Task: estimate the PET-MAD-S 1.6+D3(BJ) (machine-learned potential) result for rhombohedral I6Li2Te in R-3.
Answer: volume per atom 34.4 Å3/atom

Q: What does Stillinger-Weber (force field) give for rhombohedral ordered Cd0.2Zn0.8S0.4Se0.6 in R3m (-1.2% biaxial strain in the (0001) plane)?
A: The volume per atom is 22.3 Å3/atom.

Q: What does PBEsol give for orthorhombic Ag5Sn in Amm2?
A: The volume per atom is 17.8 Å3/atom.

Q: What does rVV10 give for triclinic C4H4GaI3N2 in P-1?
A: The volume per atom is 19.1 Å3/atom.
In the lab, C4H4GaI3N2 (P-1) shows a volume of 19.56 Å³/atom (123 K, diffraction).

Q: What does PBEsol give for trigonal BiGa3PSb in P3m1?
A: The volume per atom is 26.6 Å3/atom.

Task: estimate the PBEsol result for cubic CoHfIrSc in F-43m (+1% biaxial strain in the (110) plane).
Answer: volume per atom 16.1 Å3/atom

Task: estimate the PET-OMat-S (machine-learned potential) result for cubic H6Mg2Ru in Fm-3m (at 6 GPa).
Answer: volume per atom 7.6 Å3/atom

Task: estimate the PBEsol result for Fe2Co3Ge in P-3m1.
Answer: volume per atom 11.2 Å3/atom

Task: estimate the PBEsol result for orthorhombic BInIr2 in Cmcm.
Answer: volume per atom 13.6 Å3/atom

Task: estimate the r2SCAN+D3(BJ) result for monoclinic C5H8O3 in C2/c.
Answer: volume per atom 8.3 Å3/atom
Experiment gives it a volume of 8.71 Å³/atom (100 K, diffraction).

Q: What does r2SCANh give for rhombohedral lithium antimonate (LiSbO3) in R-3c?
A: The volume per atom is 10.3 Å3/atom.
Experimentally, LiSbO3 (Pnna) has a volume of 10.78 Å³/atom (diffraction).

Task: estimate the PBEsol result for zircon-type gadolinium vanadate (-0.75% biaxial strain in the (100) plane).
Answer: volume per atom 13.4 Å3/atom
In the lab, unstrained GdVO4 (I41/amd) shows a volume of 13.63 Å³/atom (diffraction).